Formula & Symmetry & experimental value & Functional & Result \\
\hline
LaTaO4 & Pbca & - & hybrid DFT (HSE06) & calculated minimum direct energy gap 4.76 eV \\
zinc tantalate (ZnTa2O6) & P-3 & ZnTa2O6 (Pbcn): band gap = 4.36 eV & hybrid DFT (HSE06) & calculated minimum direct energy gap 5.22 eV; calculated band gap including spin-orbit coupling 5.01 eV; density 8.26 g cm⁻³; ΔE vs. competing phases 88 meV atom⁻¹ \\
Zn4Ge3Se10 & I-42d & - & hybrid DFT (HSE06) & calculated minimum direct energy gap 2.12 eV \\
magnesium carbodiimide (MgCN2) & R-3m & - & r2SCANh & calculated minimum direct energy gap 5.88 eV; density 2.47 g cm⁻³; ΔE vs. competing phases -316 meV atom⁻¹ \\
Pb2CdMn2Se3Br4 & C2/m & - & HSEsol & calculated minimum direct energy gap 2.84 eV; density 6.39 g cm⁻³; ΔE vs. competing phases 53 meV atom⁻¹ \\
Ga3SiCN3 & Pm & - & hybrid DFT (HSE06) & calculated minimum direct energy gap 3.85 eV \\
X2-scandium monosilicate & - & - & hybrid DFT (HSE06) & calculated minimum direct energy gap 6.43 eV \\
LiSr2AgB2S6 & P21/c & - & DFT (r2SCAN) & calculated minimum direct energy gap 2.79 eV \\
zinc-blende indium(III) antimonide & - & band gap = 0.23 eV (zinc blende, literature experimental data extrapolated to 0 K) & hybrid DFT (HSE06) & calculated minimum direct energy gap 0.26 eV \\
luzonite-type InGa3As4 & - & In0.25Ga0.75As (alloy, F-43m): band gap = 1.18 eV (film, strained on GaAs, optical measurement) & hybrid DFT (HSE06) & calculated minimum direct energy gap 1.00 eV \\
BHF2 & Cmcm & - & HSE06+D3 & calculated minimum direct energy gap 8.94 eV; density 1.36 g cm⁻³; ΔE vs. competing phases 65 meV atom⁻¹ \\
MgSnN2 & Pbam & MgSnN2 (alloy, Fm-3m): band gap = 2.3 eV & hybrid DFT (HSE06) & calculated minimum direct energy gap 2.03 eV; density 5.03 g cm⁻³; ΔE vs. competing phases 57 meV atom⁻¹ \\
InSb3Te6 & P21/m & - & hybrid DFT (HSE06) & calculated minimum direct energy gap 0.66 eV \\
Mg5Ga6O14 & P-1 & - & HSEsol & calculated minimum direct energy gap 4.83 eV; density 5.20 g cm⁻³; ΔE vs. competing phases 36 meV atom⁻¹ \\
ZnBe2Se3 & Cc & - & r2SCAN+rVV10 & calculated minimum direct energy gap 3.32 eV \\
Cs2RbH3 & P-3m1 & - & hybrid DFT (HSE06) & calculated minimum direct energy gap 3.83 eV \\